DFT (r2SCAN) run on triclinic Co2MgCsO6 (P-1, triclinic) (remark: the magnetic order is undecided) finished: net spin moment = 0.30 μB/atom
DFT (r2SCAN) run on Pt3AgZn4 (I4/mmm) finished: volume per atom = 14.4 A^3/atom
r2SCAN+rVV10 run on rhombohedral EuGeF6 (R-3m, rhombohedral) (remark: the magnetic order is undecided) finished: largest local moment = 6.85 μB, saturation magnetic polarisation Js = 0.83 T, energy gain of the FM state over the most stable alternative spin configuration = 1 meV per magnetic atom
r2SCAN+rVV10 run on orthorhombic IrGa3Se3 (Pmn21, orthorhombic) finished: net spin moment = 0.00 μB/atom
hybrid DFT (HSE06) run on marcasite-type FeSe2 (Pnnm) finished: calculated Eg = 1.59 eV; vs expt.: band gap = 0.9 eV
r2SCAN+rVV10 run on tetragonal Hg3Tl10Cl16 (I4/m, tetragonal) finished: net spin moment = 0.00 μB/atom
DFT (r2SCAN) run on trigonal TcLi2F6 (P-31m, trigonal) finished: mass density = 4.00 g cm⁻³, energy above the convex hull of competing phases = -75 meV atom⁻¹, cohesive energy of the solid = 4.47 eV atom⁻¹
the RPA on formation and cohesion (on PBEsol's orbitals) run on Pd6Tl2B (P4/mmm) finished: E_coh (RPA) = 3.72 eV atom⁻¹, RPA formation energy = -0.28 eV atom⁻¹
rev-vdW-DF2 run on monoclinic Au2SrBr8 (C2/m, monoclinic) finished: net spin moment = 0.00 μB/atom
r2SCAN+rVV10 run on hexagonal BiAgSe2 (P63mc, hexagonal) finished: calculated Eg = 0.59 eV; vs expt.: BiAgSe2 (P-3m1): band gap = 0.6 eV (at an unstated temperature)
DFT-PBE run on LuCo4B4 (P42/nmc) finished: E_f = -0.51 eV atom⁻¹
DFT (r2SCAN) run on tetragonal Fe2As (P4/nmm, tetragonal) finished: net spin moment = 0.00 μB/atom
r2SCAN+rVV10 run on Cs2NaHoI6 (I4/m) finished: E_f = -1.69 eV atom⁻¹
DFT (r2SCAN) run on rhombohedral CoCuO3 (R-3, rhombohedral) finished: calculated minimum vertical gap between the valence and conduction bands = 0.72 eV
DFT (r2SCAN) run on rhombohedral Pb4Cs3O6 (R3, rhombohedral) finished: E_f = -1.23 eV atom⁻¹
DFT (r2SCAN) run on hexagonal Ga8SrLi3 (P6/mmm, hexagonal) finished: volume per atom = 18.7 A^3/atom